First-principles data

compound  symmetry  case  theory  remark  result  expt.
RhCo2  Immm  (001) surface, 15.4 Å film  DFT (LDA)  -  density of states within about 0.2 eV of the Fermi energy 1.703 states/eV per atom; DOS spin polarization near E_F -17.87 %; maximum spin magnetic moment on a single atom 1.667 Bohr magnetons  -
Ga4TeSe3  P3m1  S substituting for Se (site 2 of 3), 1 in 12  RPBE+D3  doubtful: it includes the strain energy of another functional's geometry  substitution energy -0.1 eV  -
NbC (niobium(IV) carbide)  I4/mmm, no. 139  phosphorus dopant on a carbon site (P_C), biaxial ε_∥ = +1.6% on (001), doping level 1/16  LAK  -  density of states within about 0.4 eV of the Fermi energy 0.324 states/eV per atom  -
Ag1 Cu2 Sn1  Pmn21, no. 31  -  PET-OMAD-S (machine-learned potential)  -  Voigt–Reuss–Hill shear modulus 32.46 GPa; Young's modulus (Voigt–Reuss–Hill average) 88.44 GPa  -
Y2O3 (yttrium(III) oxide)  -  film, in (0001) orientation,, around 10 angstroms thick, outermost yttrium swapped out for gallium  DFT (r2SCAN)  -  E_vac − E_VBM 6.7 eV  -
Bi2InSbTe6  Cm  sheet, 2 layers  hybrid DFT (HSE06)  -  calculated band gap 0.7 eV  -
Hf2 Ta3  C2/m, no. 12  -  MACE-MPA-0 (machine-learned potential)  -  volume per atom 20 Å³ per atom  -
CsCl-type AgZn  -  -  DFT (r2SCAN)  -  volume per atom 16 Å³ per atom  volume = 15.72 Å³/atom (diffraction)
ordered GaSe0.5S0.5  R3m, no. 160  atomically thin sheet, 1 monolayer  PBEsol+D3(BJ)  doubtful: it includes the strain energy of another functional's geometry  heat of formation -0.5 eV atom⁻¹  -
ordered CdS0.5Se0.5  R3m, no. 160  -  HSE06@PBE  -  calculated width of the largest electronic gap close to E_F 1.397 eV; calculated ε(lowest unoccupied) − ε(highest occupied) 1.397 eV  -
ordered W0.5Mo0.5Te2  Cm, no. 8  -  PBE+D3(BJ)  -  a-axis lattice constant 13.87 angstrom; cell length b 3.509 angstrom; c lattice constant 6.079 angstrom; ρ 8.966 g/cm³; average nearest-neighbor distance 2.718 angstrom; conventional unit cell angle β 98.41 degrees  -
BN (boron nitride)  -  atomically thin sheet  DFT (r2SCAN)  -  a-axis lattice constant 2.502 angstrom; geometric thickness (center to center of the outermost atoms) 0.000 angstrom  -
Ag4 Ge1 Mg2 Si1 Te8  C2, no. 5  -  DFT (LDA)  -  volume per atom 30 Å³ per atom  -
B20 chromium monosilicide(001) surface  -  9.1 Å slab  DFT (PBE)  doubtful  work function φ 4.2 eV  CrSi (P213): work function = 3.47 eV (298 K)
CsTeO4  I41/amd  -  DFT (PBEsol)  -  ρ 4.144 g/cm³; average nearest-neighbor distance 2.035 angstrom; a-axis lattice constant 5.925 angstrom; c lattice constant 14.81 angstrom; mean interatomic distance between tellurium and its 4 nearest neighbouring atoms 1.838 angstrom  -
Al3 As2 P1  I-4m2, no. 119  neutral aluminum vacancy (V_Al) (next to 4 As), 30 atoms per supercell, pure elements as reference  DFT (r2SCAN)  -  formation enthalpy 4.6 eV  -